First-principles data

crystal	symmetry	case	functional	remark	result	experiment
scheelite-type SrZnF4	-	(100) biaxial strain, ε = +1.5%	DFT-PBEsol	-	median energy of the optical transitions 12.82 eV; energy relative to the unstrained cell 1.000 meV/atom; mean in-plane stress, positive in tension 1.098 GPa	-
W5Ge3	I4/mcm	(001) biaxial strain, ε = -2%	MACE-MPA-0 (machine-learned potential)	-	energy relative to the unstrained cell 20.17 meV/atom; mean in-plane stress, positive in tension -11.53 GPa	-
C52H32N6	P-1	at 1 gigapascals	HSE06+D3	-	longest distance from C to its first shell of neighbours 1.474 Å; change in volume -6.943 %	-
AgAlTe2 (silver aluminum telluride)	I-42d	(100) biaxial strain, ε = +3%	hybrid DFT (HSE06)	-	lattice constant c 12.46 Å; density 5.145 g/cm³; mean distance to the nearest neighbour 2.693 Å; shortest distance from Al to its first shell of neighbours 2.646 Å; longest distance from Al to its first shell of neighbours 2.655 Å; strain normal to the (100) plane -3.641 %	unstrained AgAlTe2 (I-42d): c = 11.85 Å
ZrV2C2	Immm	-	DFT (r2SCAN)	-	formation energy -0.8 eV per atom	-
Ti5Ta	P-62m	under uniaxial strain of +1.2% in the [0001] direction	DFT-PBEsol	-	density of states within about 0.2 eV of the Fermi level 1.490 states/eV per atom; energy relative to the unstrained cell 1.121 meV/atom; uniaxial stress, positive in tension 1.865 GPa	-
Ba4Te3S	Pm-3m	-	optB88-vdW	-	formation energy -2.0 eV per atom	-
CsCuBr3 (cesium copper tribromide)	I4/mmm	-	DFT-PBEsol	doubtful: the gap is so narrow that the bands may be crossed or inverted	calculated smallest direct gap 0.181 eV	-